Simulation summary

When Sb4SiTe7 (P-3m1) is calculated with HSE, the calculated direct gap E_g^dir is 0.53 eV and the calculated band gap with SOC is 0.12 eV.
When Sc4SrSi5O17 (P2_1/m) is calculated with HSE, the calculated direct gap E_g^dir is 6.60 eV.
When Pb3TeO6 (C2/m) is calculated with HSE, the calculated direct gap E_g^dir is 3.11 eV.
When RuNa2ONBr5 (Pnma) is calculated with HSE, the calculated direct gap E_g^dir is 3.11 eV.
When Cs2Ba2C3O9 (I2_13) is calculated with HSE, the calculated direct gap E_g^dir is 6.29 eV.
When InGeSe3 (P-31m) is calculated with HSE, the calculated direct gap E_g^dir is 1.84 eV.
When Cd2HgTe2Se (Cmc2_1) is calculated with r2SCAN+rVV10, the calculated direct gap E_g^dir is 0.59 eV.
We ran r²SCAN on TiNi2O4 (P4_322) and found that its calculated direct gap E_g^dir is 1.23 eV.
We ran HSE on stannite ZnCu2GeS4 and found that its calculated direct gap E_g^dir is 1.68 eV. As measured, it has a band gap of 2.25 eV (stannite, 300 K, direct).
When scheelite-type MoSrO4 is calculated with HSE, the calculated direct gap E_g^dir is 5.41 eV, the calculated band gap with SOC is 5.41 eV, the mass per unit volume is 4.65 g/cc and the ΔE vs. competing phases is -267 meV atom⁻¹. In experiments on it, the density is 4.662 g/cm³ (scheelite).
When SrGeTeO6 (P312) is calculated with HSE, the calculated direct gap E_g^dir is 5.38 eV.
We ran HSE on tetragonal VSmO4 (I4_1/amd) (remark: 4f levels left out) and found that its calculated direct gap E_g^dir is 4.60 eV.
We ran HSE on GaSbO4 (Cmmm) and found that its calculated direct gap E_g^dir is 3.16 eV, its calculated band gap with SOC is 3.16 eV, its mass per unit volume is 6.58 g/cc and its ΔE vs. competing phases is -99 meV atom⁻¹. Experimentally, GaSbO4 (tetragonal, P42/mnm) has a density of 6.57 g/cm³.
We ran HSE on melilite-type ZnSr2Si2O7 and found that its calculated direct gap E_g^dir is 6.23 eV and its calculated band gap with SOC is 5.81 eV.
When delafossite AgScO2 (R-3m) is calculated with HSE, the calculated direct gap E_g^dir is 4.16 eV and the calculated band gap with SOC is 3.50 eV. Experimentally, it has an optical gap of 3.8 eV (powder, diffuse reflectance).
When wurtzite-stannite CdCu2GeSe4 is calculated with HSE, the calculated direct gap E_g^dir is 0.94 eV. Experimentally, it has a band gap of 1.2 eV (wurtz-stannite, 300 K, direct).